compound, symmetry, case, measured, method, remark, result
tetragonal SrAl₂Te₄, I422, -0.75% biaxial strain parallel to (001), -, r2SCAN meta-GGA, -, lowest q = 0 optical phonon frequency ν_opt (minus sign if imaginary) 40.86 cm^-1; mean electronic dielectric constant ε_∞ 6.497; polarization-averaged long-wavelength refractive index 2.549
orthorhombic CsBrF₂, Pnnm, +1.5% biaxial strain parallel to (010), -, GW (G0W0@HSE06), -, calculated smallest valence-to-conduction band gap at the same k-point 8.228 eV
orthorhombic Sn₂Si₂CGe₃, Amm2, -, -, SCAN, -, DOS near E_F (about ±0.2 eV) 0.114 states/eV per atom
orthorhombic CoPS, Pmn2₁, -, -, HSE12s, -, calculated smallest valence-to-conduction band gap at the same k-point 2.090 eV; harmonic average of the effective mass of holes over crystal directions 0.333 m₀
monoclinic ZnSiPSb, Cc, -0.75% biaxial strain parallel to (001), -, r2SCAN meta-GGA, doubtful, mean electronic dielectric constant ε_∞ 12.23; polarization-averaged long-wavelength refractive index 3.498
monoclinic Cs₂H₂S, C2/c, -, -, WC, -, formation energy from the elements -0.66 eV atom⁻¹
orthorhombic Zr₂TaRu₆Zn₃, Cmmm, -, -, DFT (PBEsol), -, Θ_D (elastic) 386.6 K
orthorhombic AlSn₃Cu₂, Fmm2, uniaxial [010] strain of -2.4%, -, PBEsol+D3, -, calculated energy gap 0.00 eV
orthorhombic Rb₂PdCl₂FBr, Amm2, -, -, HSE06 hybrid DFT, -, calculated energy gap 3.10 eV
NiB2, P63/mmc, -, -, HSEsol, -, lowest q = 0 optical phonon frequency ν_opt (minus sign if imaginary) 224.6 cm^-1
orthorhombic Ga₃AlSb₂P₂, Cmm2, -, -, DFT (PBEsol), -, volume 24.2 A^3/atom
trigonal Ba₃Hg₂Cd₂As₄, P3̄m1, -, -, HSE06 hybrid DFT, without LO-TO splitting, top zone-centre optical mode 161 cm^-1
orthorhombic Ti₂VSi₂Ge, Cmmm, -, -, r2SCAN+D3(BJ), -, formation energy from the elements -0.47 eV atom⁻¹
WFe4, I4/mmm, -, -, rVV10, -, magnetization M 1.66 μB/atom
hexagonal YZn₂, P6̄2m, -, "YZn2 (Imma): formation enthalpy = -143.8 kJ/mol (powder, 298 K, zinc vapour pressure by dew point)", DFT (PBEsol), -, formation energy from the elements -0.38 eV atom⁻¹
wurtzite InAs, P63mc, +1.6% uniaxial strain along [0001], -, PET-MAD-S 1.6+D3(BJ) (machine-learned potential), -, lowest q = 0 optical phonon frequency ν_opt (minus sign if imaginary) 49.01 cm^-1
rhombohedral K₂ScInCl₆, R3̄, -, -, DFT (PBEsol), -, mean electronic dielectric constant ε_∞ 3.349; polarization-averaged long-wavelength refractive index 1.830; optical birefringence (extraordinary minus ordinary) -0.032
orthorhombic AlPO₄, Cmmm, -, AlPO4 (phase not stated): optical gap = 8.1 eV, HSE12, -, calculated energy gap 5.90 eV
monoclinic LiInZrSe₃, P2₁/m, -, -, DFT (PBEsol), without LO-TO splitting, top zone-centre optical mode 431 cm^-1
NaLi5H4At2, C222, -, -, r2SCAN+D3(BJ)-ATM, -, lowest q = 0 optical phonon frequency ν_opt (minus sign if imaginary) 40.44 cm^-1; mean electronic dielectric constant ε_∞ 4.316; polarization-averaged long-wavelength refractive index 2.078
KNa2TlBrCl3, Pm, +3% biaxial strain in the (001) plane, -, HSE06 hybrid DFT, -, lowest q = 0 optical phonon frequency ν_opt (minus sign if imaginary) 43.42 cm^-1
2H-WS₂, -, -, "band gap = 1.4 eV (indirect, bulk)", AK13, -, calculated energy gap 1.54 eV
cubic MgYCu₄, F4̄3m, -, -, HSE06 hybrid DFT, -, volume 15.9 A^3/atom
monoclinic RbFeS₂, C2/c, -, "density = 3.21 g/cm³ (X-ray density, X-ray diffraction), a = 7.234, b = 11.739, c = 5.441 Å (295 K, powder X-ray diffraction, on the paper's own axes)", HSE06 hybrid DFT, -, D_calc 2.995 g/cm3; average nearest-neighbour interatomic distance 2.574 Å; a 7.385 Å; b-axis lattice constant 11.93 Å; unit-cell parameter c 5.593 Å; lattice angle β of the conventional cell 112.3 °